{"compound": "Ga₂S₂Te", "space_group": "I4₁md", "method": "PBEsol", "volume [Å³ per atom]": 25}
{"compound": "GaAlN₂", "space_group": "P3m1", "system": "-1% uniaxial strain along [0001]", "method": "PBEsol", "hole mass (harmonic mean over directions) [m_e]": 0.693, "energy relative to the unstrained cell [meV/atom]": 1.198, "uniaxial stress, positive in tension [GPa]": -3.376}
{"compound": "WMoS₂Se₂", "space_group": "P6̄m2", "system": "+1% biaxial strain in the (0001) plane", "method": "PBE+D3(BJ)", "lowest optical phonon at the zone centre (negative if imaginary) [cm⁻¹]": 28.64}
{"compound": "InGa₃Se₄", "space_group": "P3m1", "method": "HSE06", "calculated smallest direct gap [eV]": 1.213}
{"compound": "selenium", "space_group": "P3₁21", "system": "-2.4% biaxial strain in the (0001) plane", "method": "PBE+D3(BJ)", "lowest optical phonon at the zone centre (negative if imaginary) [cm⁻¹]": 132.1}
{"compound": "YGe2SbTe5", "space_group": "P3m1", "system": "+2.4% uniaxial strain along [0001]", "method": "rev-vdW-DF2", "volume [Å³ per atom]": 31}
{"compound": "Sn₄ZrSe₉Te", "space_group": "P3m1", "method": "PBE+D3(BJ)", "volume [Å³ per atom]": 26}
{"compound": "CdGa₂As₂", "space_group": "Cmmm", "method": "PBE+D3(BJ)", "volume [Å³ per atom]": 20}
{"compound": "Na₂MnF₆", "space_group": "Fm3̄m", "method": "PBEsol", "lowest optical phonon at the zone centre (negative if imaginary) [cm⁻¹]": -110.5}
{"compound": "nickel", "method": "r2SCAN", "density of states within about 0.2 eV of the Fermi level [states/eV per atom]": 1.221, "mean Fermi velocity [10⁵ m/s]": 3.579, "spin polarisation near the Fermi level [%]": -77.27, "largest spin moment on one atom [μB]": 0.732, "measured": "ordered moment 0.62 μB (for Ni, neutron scattering)"}
{"compound": "SrCaAl₄Si₄", "space_group": "P2/m", "system": "-3% biaxial strain in the (001) plane", "method": "PBE", "volume [Å³ per atom]": 21}
{"compound": "MgMnSeTe", "space_group": "Pm", "method": "PBEsol", "formation energy [eV per atom]": -0.5}
{"compound": "platinum diselenide", "system": "2D form, +1% uniaxial strain in its plane, at right angles to a shortest lattice vector, other dimensions held", "method": "LAK", "remark": "doubtful", "hole mass (harmonic mean over directions) [m_e]": 2.765}
{"compound": "InGaAlSb3", "space_group": "P3m1", "method": "LDA", "lowest optical phonon at the zone centre (negative if imaginary) [cm⁻¹]": 34.59}
{"compound": "arsenic triiodide", "space_group": "P6₃", "method": "PET-OMat-S+D3(BJ) (machine-learned potential)", "remark": "without LO-TO splitting", "highest zone-center phonon [cm⁻¹]": 195, "measured": "AsI3 (R-3): highest zone-centre phonon 216 cm⁻¹ (solid-state vibrational spectra)"}
{"compound": "InGa₂N₃", "space_group": "P6₃mc", "system": "+2% uniaxial strain along [11-20]", "method": "PET-OMat-S (machine-learned potential)", "energy relative to the unstrained cell [meV/atom]": 3.572, "uniaxial stress, positive in tension [GPa]": 4.265}